* B20 FeGe: r2SCAN meta-GGA site magnetic moment (max.) 2.26 μB, saturation magnetisation μ_0M_s 0.00 T, absolute DOS spin polarization at E_F 0.0 %, energy of the lowest non-ferromagnetic order relative to the ferromagnetic state -16 meV per magnetic atom; vs experimental value: ordered moment = 1 μB (cubic B20, for Fe, quoted from earlier work), saturation moment per atom = 0.5 μB (cubic B20)
* HgTiO3 (R-3): r2SCAN meta-GGA net magnetic moment μ 0.0 μB per atom
* tetragonal SrSnO3 (I4/mcm): r2SCANh net magnetic moment μ 0.0 μB per atom
* ReZrSr2O6 (No. 14): r2SCAN meta-GGA site magnetic moment (max.) 1.23 μB, saturation magnetisation μ_0M_s 0.00 T, energy of the lowest non-ferromagnetic order relative to the ferromagnetic state -437 meV per magnetic atom
* La2Ca2O3Te2 (No. 139): r2SCAN meta-GGA crystallographic density D_x 5.42 g cm⁻³, E_compound − E_competing phases 153 meV per atom, atomization energy per atom 5.61 eV/atom
* CaBrCl (No. 62): r2SCAN+rVV10 crystallographic density D_x 3.57 g cm⁻³, E_compound − E_competing phases 18 meV per atom, atomization energy per atom 4.20 eV/atom
* Mg4ZnS5 (P3m1): r2SCAN+rVV10 heat of formation -1.5 eV/atom
* FeOBr (Pca21): r2SCAN+rVV10 crystallographic density D_x 3.90 g cm⁻³, E_compound − E_competing phases 63 meV per atom, atomization energy per atom 4.29 eV/atom
* EuSiO3 (No. 221): DFT (PBE) net magnetic moment μ 1.4 μB per atom
* NiYC (No. 131): r2SCAN meta-GGA net magnetic moment μ 0.0 μB per atom
* Fe9Co3Ni4 (Pm-3m): r2SCAN meta-GGA heat of formation -0.1 eV/atom
* Gd2PI2 (P-3m1): r2SCAN+rVV10 net magnetic moment μ 0.0 μB per atom